When In15RhMo8O48 in Cmm2, No. 35 is calculated with r²SCANh, the calculated E_gap is 1.49 eV.
When Cr2Zr2GeO12 in Pbcn is calculated with HSE06 hybrid DFT, the calculated E_gap is 3.42 eV.
When MoTe5O18 in P-3, No. 147 is calculated with HSE06 hybrid DFT, the calculated E_gap is 3.16 eV.
We ran G0W0 with spin-orbit coupling on KTlI4 in I4mm, No. 107 and found that its calculated E_gap is 2.56 eV.
When La3Y2Ga3O12 in Ia-3d is calculated with HSE06 hybrid DFT, the calculated E_gap is 4.79 eV.
When SrCaSb in I4/mmm, No. 139 is calculated with r²SCAN+rVV10, the calculated E_gap is 0.32 eV.
We ran HSE06 hybrid DFT on HT-lithium cobalt dioxide and found that its calculated E_gap is 4.24 eV.
When Zr7Ni4As8 in Pm, No. 6 is calculated with r²SCAN-L, the calculated E_gap is 0.00 eV.
We ran HSE06 hybrid DFT on K4SnS4 in P-43n, No. 218 and found that its calculated E_gap is 3.82 eV.
We ran G0W0 with spin-orbit coupling on half-Heusler ScNiSb and found that its calculated E_gap is 0.71 eV. Experimentally, it has a band gap of 0.38 eV (Arrhenius fit of resistivity).
When Cu4Al6P16S in Fd-3m, No. 227 is calculated with HSE06 hybrid DFT, the calculated E_gap is 0.00 eV.
We ran DD-RSH-CAM with spin-orbit coupling on Hg3ZnF4 in P21/c and found that its calculated E_gap is 2.67 eV.